According to PET-OMat-S (machine-learned potential), MgSn₂SSe₂ in P3̄m1 has a frequency of the lowest Γ-point optical mode (negative values denote imaginary frequencies) of 42.80 cm-1.
At the optB88-vdW level, ordered CdS₀.₅Se₀.₅ in P3m1 (-0.5% isotropic strain within the (0001) plane) (remark: doubtful: the differences between the cells may be largely numerical noise or rounding) shows a directionally averaged hole effective mass (harmonic mean) of 0.226 m₀.
According to HSEsol, VCuI₂F in P2/m has a highest spin moment of any atom of 2.677 Bohr magnetons.
At the DFT-PBEsol level, GaIn3O6 in Pm shows a cell parameter a of 5.913 Å, a unit cell dimension b of 3.401 Å, a c of 6.511 Å, a crystal density of 6.787 g/cm3, a mean distance to the closest neighbouring atom of 2.032 Å and a lattice parameter β (conventional cell) of 107.6 °.
At the DFT-PBEsol level, AgNaO in P4/mmm (2.5 GPa) shows a frequency of the lowest Γ-point optical mode (negative values denote imaginary frequencies) of 67.16 cm-1.
According to r²SCAN+rVV10, CsKY₂Cd₂N₄ in I4̄2m (+1.6% isotropic strain within the (001) plane) has a directionally averaged hole effective mass (harmonic mean) of 1.872 m₀.
At the DFT-PBE level, NaEuGa₆ in P4/mmm shows an E_f of -0.2 eV per atom.
According to DFT-PBE, FeCoMn₂ in F4̄3m has a volume per atom of 11 Å³ per atom.
According to DFT (LDA), tetragonal ZrO₂ has a volume per atom of 11 Å³ per atom. Measurements on it find a volume of 11.13 Å³/atom (diffraction).
At the PET-MAD-S 1.6 (machine-learned potential) level, HfReS₂Te₂ in Imm2 shows a compression modulus of 46 GPa.
According to DFT-PBEsol, Tl₃VSe₄ in I4̄3m has a static relative permittivity of 23.
At the SevenNet-0 (machine-learned potential) level, Na2ScTe2F in Cmmm shows a volume per atom of 26 Å³ per atom.